Computed values

CuHfNS in R-3m, As substituting for S, 1 in 8 by HSE06 -> calculated widest gap near the Fermi level 1.019 eV, calculated gap between filled and empty levels 0.000 eV
In₇P₃As₄ in Imm2, orthorhombic by HSE06 -> calculated widest gap near the Fermi level 0.756 eV, calculated gap between filled and empty levels 0.756 eV
ordered GaP₀.₂₅As₀.₇₅ in Pm, monoclinic by HISS -> calculated widest gap near the Fermi level 2.109 eV, calculated gap between filled and empty levels 2.109 eV; vs expt.: GaP0.25As0.75 (alloy, F-43m): band gap 1.72 eV (film, photoluminescence)
InSc₄YN₆ in P3̄m1, trigonal by PBEsol -> calculated widest gap near the Fermi level 0.289 eV, calculated gap between filled and empty levels 0.289 eV
ordered MgSn₀.₅Si₀.₅N₂ in P222₁, orthorhombic by HSE06 -> calculated widest gap near the Fermi level 3.299 eV, calculated gap between filled and empty levels 3.299 eV
ordered InP₀.₇₅As₀.₂₅ in P3m1, trigonal, Sn_In (site 4 of 8), 1 of 24 replaced by MS-PBEl -> calculated widest gap near the Fermi level 0.390 eV, calculated gap between filled and empty levels 0.000 eV
TiN3Cl3 in P-1, S substituting for Cl (site 2 of 3), 1 in 12 by HSE06+D3(BJ) -> calculated widest gap near the Fermi level 1.982 eV, calculated gap between filled and empty levels 1.982 eV, net spin moment of the cell 1 μB, largest spin moment on one atom 0.608 μB
Y3Sc4InN8 in R3m, neutral N vacancy (site 4 of 8), 48-atom cell by r²SCAN -> calculated widest gap near the Fermi level 0.854 eV, calculated gap between filled and empty levels 0.000 eV
HfAg₂RbCsSe₄ in P2, monoclinic, V_Ag× (site 1 of 2), 36-atom simulation cell by r²SCAN -> calculated widest gap near the Fermi level 2.295 eV, calculated gap between filled and empty levels 0.000 eV
BiLuO₄ in C2/c, monoclinic by LDA -> calculated widest gap near the Fermi level 2.923 eV, calculated gap between filled and empty levels 0.719 eV
Rb₂TeCl₂Br₄ in I4/m, tetragonal, S_Te, 1 of 4 replaced by B1WC -> calculated widest gap near the Fermi level 2.507 eV, calculated gap between filled and empty levels 2.507 eV
Co₃Cs₂S₄ in C2/m, monoclinic, Rb_Cs, 1 of 8 replaced by HSE06 -> calculated widest gap near the Fermi level 1.996 eV, calculated gap between filled and empty levels 1.996 eV, net spin moment of the cell 36 μB, largest spin moment on one atom 2.621 μB
n = 2 Ruddlesden–Popper Ti₂Sr₃O₇ by HSE06 -> calculated widest gap near the Fermi level 3.444 eV, calculated gap between filled and empty levels 3.444 eV; vs expt.: band gap 3.14 eV (powder, UV-visible diffuse reflectance)
P₂WO₈ in P1̄, triclinic by HSEsol -> calculated widest gap near the Fermi level 3.570 eV, calculated gap between filled and empty levels 3.570 eV
alpha-Si₃N₄, Re_Si (site 1 of 2), 1 of 12 replaced by TASK (remark: doubtful) -> calculated widest gap near the Fermi level 1.788 eV; vs expt.: undoped Si3N4 (P31c): optical gap 5.6 eV (powder, diffuse reflectance edge)
Cr₂ScRbO₈ in C2/m, monoclinic, Sc_Cr×, 36-atom simulation cell by PBEsol -> calculated widest gap near the Fermi level 1.037 eV, calculated gap between filled and empty levels 1.037 eV
K2SnSeTe in P21/m by HSE06 -> calculated widest gap near the Fermi level 1.254 eV, calculated gap between filled and empty levels 1.254 eV
BaS in R-3m, neutral S interstitial, under +0.8% of biaxial strain in the (111) plane, 32-atom cell by HSE12 -> calculated widest gap near the Fermi level 3.132 eV, calculated gap between filled and empty levels 3.132 eV; vs expt.: undoped BaS (NaCl structure, Fm-3m): band gap 3.81 eV (2 K, indirect, X-Gamma)
NiBa₃O₄ in R3̄c, rhombohedral, Nb_Ni, 1 of 4 replaced by HSE06 (remark: doubtful) -> calculated widest gap near the Fermi level 0.949 eV
InGaZnO4 in R3m, Re substituting for In, 1 in 4 by DD-r2SCANH (remark: doubtful: the moment doesn't fit the electron count, so bands are partly filled on this k-mesh) -> calculated widest gap near the Fermi level 1.257 eV, calculated gap between filled and empty levels 0.000 eV, net spin moment of the cell 2.5 μB, largest spin moment on one atom 2.399 μB; vs expt.: undoped InGaZnO4 (R-3m): band gap 3.5 eV (single crystal)
Cs₃As₂Cl₉ in P3̄m1, trigonal, Rb_Cs (site 2 of 2), 1 of 6 replaced by PBEsol+D3(BJ) -> calculated widest gap near the Fermi level 2.607 eV, calculated gap between filled and empty levels 2.607 eV
K2CdCl4 in C2/m by r²SCAN -> calculated widest gap near the Fermi level 4.298 eV, calculated gap between filled and empty levels 4.298 eV
AgLa₅Se₈ in I4̄, tetragonal, Sb_Se (site 1 of 2), 1 of 16 replaced by HSE06 -> calculated widest gap near the Fermi level 1.060 eV, calculated gap between filled and empty levels 0.000 eV
Ba2LaNbO6 in C2/m by HSE06 -> calculated widest gap near the Fermi level 4.593 eV, calculated gap between filled and empty levels 4.593 eV
ordered Sn₀.₂₅Ge₀.₇₅Se₀.₈₇₅Te₀.₁₂₅ in Pm, monoclinic, Teᵢ×, 32-atom simulation cell by HSE06 -> calculated widest gap near the Fermi level 0.859 eV, calculated gap between filled and empty levels 0.859 eV
ordered Ga₀.₂Al₀.₈P₀.₂As₀.₈ in P1, triclinic, S_As (site 4 of 4), 1 of 12 replaced by r²SCAN -> calculated widest gap near the Fermi level 1.629 eV, calculated gap between filled and empty levels 0.000 eV
Mo₃MgS₄ in P1̄, triclinic, Ca_Mg, 1 of 4 replaced by r2SCAN-L -> calculated widest gap near the Fermi level 1.231 eV, calculated gap between filled and empty levels 1.231 eV
Ga3Al2P2As3 in Cm, Pb substituting for Al (site 2 of 2), 1 in 6 by r2SCAN+rVV10 -> calculated widest gap near the Fermi level 1.121 eV, calculated gap between filled and empty levels 0.000 eV
ordered Cd₀.₈₇₅Zn₀.₁₂₅Se in Cm, monoclinic, V_Se× (site 2 of 8), 32-atom simulation cell by HSE06 -> calculated widest gap near the Fermi level 1.846 eV, calculated gap between filled and empty levels 1.846 eV
M'-LuTaO4 in P2/c, antimony at the lutetium position, 1 of 4 replaced by HSE06 -> calculated widest gap near the Fermi level 3.842 eV, calculated gap between filled and empty levels 3.842 eV
Ba2MgAl2As4 in C2/m, neutral O interstitial, 36-atom cell by r²SCAN -> calculated widest gap near the Fermi level 0.830 eV, calculated gap between filled and empty levels 0.830 eV
Ga₂Te₅ in I4/m, tetragonal by HSE06 -> calculated widest gap near the Fermi level 1.633 eV, calculated gap between filled and empty levels 1.633 eV; vs expt.: Ga2Te5 (I4/m): smallest direct gap 1.36 eV (film, optical absorption corrected for scattering)